Simulation summary

monoclinic CoCrP₂ in P2₁/m, no. 11, (001) surface plane, thickness t = 5.8 Å; r2SCAN; net spin moment 0.7 Bohr magnetons per atom
monoclinic Al₃InP₂Sb₂ in C2, no. 5; HSE06; m_h* (harmonic average over directions) 0.261 m0
tetragonal Mg₃Ni₄Sc in P4/mmm, no. 123, (110) surface plane, thickness t = 10.9 Å; r2SCAN; workfunction 4.1 eV
tetragonal As₄In₂MgSn in I4̄2m, no. 121, Ca replacing Mg, 1 of 4 replaced; DD-r²SCANH; calculated widest gap in the density of states around E_F 0.943 eV; calculated occupied-unoccupied gap 0.943 eV
NbRhCoGa in I-4m2, Sn substituting for Ga, 20% Sn; r2SCAN; a-axis length 3.956 angstrom; c 7.206 angstrom; average distance from the dopant site to its 12 nearest neighbors 2.769 angstrom; per-atom volume change ΔV/V_0 2.252 %
CsPrCdTe3 in Cmcm; PBEsol; net spin moment 0.3 Bohr magnetons per atom
K2SrCr2O8 in R-3m, neutral O vacancy (2-fold site), 52-atom cell; r²SCAN+rVV10; net spin magnetization integrated over the cell 2 μB
tetragonal PaCl₄ (protactinium tetrachloride) in I4₁/amd, no. 141, (001) surface plane, thickness t = 13.1 Å; mTASK; maximum spin magnetic moment on a single atom 1.127 μB
orthorhombic CsGaHg₂Se₄ in I222, no. 23, (100) surface plane, thickness t = 13.3 Å; HSE06; avg. NN distance r_NN 2.593 angstrom; z_max − z_min of the slab's atomic positions 13.23 angstrom; separation of the closest pair of atoms 2.411 angstrom
hexagonal Bi₂GaHf₆ in P6̄2m, no. 189, (101̄0) surface plane, thickness t = 19.7 Å; r²SCAN+SOC; workfunction 3.8 eV
tetragonal CaMg₅Y₄ in P4/mmm, no. 123, neutral Y on the Mg site (site 1 of 3), 40-atom supercell, referenced to the pure elements; PBEsol; formation enthalpy 0.9 eV
Sr2Cu3Al6 in P31m, neutral N interstitial, 33-atom cell; r2SCAN; electronic density of states near the Fermi level (within about 0.4 eV) 0.396 states/eV per atom
rhombohedral C₄Cr₂NbTa in R3̄m, no. 166; r2SCAN; electronic density of states near the Fermi level (within about 0.2 eV) 0.367 states/eV per atom; spin polarisation of the electronic states near the Fermi level 32.82 %; maximum spin magnetic moment on a single atom 2.257 μB
trigonal Mo₂C (dimolybdenum carbide) in P3̄1m, no. 162, N replacing C (site 1 of 2), 1 of 9 replaced; HISS; electronic density of states near the Fermi level (within about 0.4 eV) 0.485 states/eV per atom
rhombohedral Ba₂Ga₂SrZn₂ in R3̄m, no. 166, (112̄0) surface plane, thickness t = 6.7 Å; HSE06 (remark: doubtful: it includes the strain energy of another functional's geometry); specific surface energy 0.6 J/m²
Li2CoGeS4 in Pc, Te substituting for S (site 1 of 4), 1 in 16; PBEsol; net spin magnetization integrated over the cell 12 μB; maximum spin magnetic moment on a single atom 2.118 μB
tetragonal AlCoCuTa in P4mm, no. 99; MACE-MPA-0 (machine-learned potential); min. optical phonon freq. at Γ (imag. as negative) 94.63 1/cm
W3Mo3RuIr in R3, neutral W vacancy, 32-atom cell; PBEsol; electronic density of states near the Fermi level (within about 0.4 eV) 0.958 states/eV per atom
tetragonal Rh₂Ti₂Y in I4/mmm, no. 139; PBEsol; min. optical phonon freq. at Γ (imag. as negative) 104.9 1/cm
orthorhombic BCuSc in Cmcm, no. 63, (100) surface plane, thickness t = 5.1 Å; r²SCAN+D3(BJ)-ATM; specific surface energy 2.6 J/m²
monoclinic Ba₄Cd₄PdRh₇ in Cm, no. 8; HSE06; calculated bandgap 0.0 eV
tetragonal AgDySb₂ in P4/nmm, no. 129; HISS; net spin moment 1.2 Bohr magnetons per atom; vs experimental value: saturation moment per atom 2.525 μB (in a saturating field, in the basal plane, 2 K, magnetisation)
K2MnCl4Br2 in I4/mmm, (101) surface, 17.0 Å film; vdW-DF-C09; CBM depth below vacuum 5.3 eV
F₃InLi, thin (001)-oriented layer, ca. 13 Å thick, in the ordered crystal's own setting, outermost In sites occupied by Ga; WC; workfunction 5.4 eV